Fe2CoRhN in P4/mmm, 2 + 2 superlattice by PBE → net spin moment 1.4 μB/atom
VPO3, sheet, two layers, parallel, O over a deeper O by HSE06 (remark: doubtful: the cells may be in different spin or electronic states, so their differences needn't come from the stated change) → net spin moment 0.6 μB/atom
gadolinium scandium oxide in P3̄m1, trigonal, superlattice with a 4 + 4 repeat by B3LYP+D3(BJ)-ATM → net spin moment 1.4 μB/atom
Cd2 Mn1 Ni1 O4 in P3m1, trigonal, superlattice with a 1 + 1 repeat by optB88-vdW (remark: not the ground state) → net spin moment 0.8 μB/atom
chromium diselenide, freestanding sheet, 2L, θ = 0°, Se aligned over a deeper Se atom by LDA → net spin moment 0.7 μB/atom
Cu1 Fe2 Ni6 Pt1 Y2 in P6̄m2, hexagonal, superlattice with a 1 + 1 repeat by PBEsol → net spin moment 0.6 μB/atom
Fe1 Mn1 Ni2 in P6̄m2, hexagonal, superlattice with a 1 + 1 repeat by PW91 → net spin moment 0.7 μB/atom
L10 CoPt in P4/mmm, 1 + 1 superlattice by rSCAN → net spin moment 1.2 μB/atom [measured: CoPt (P4/mmm): net moment 1.2 μB/atom]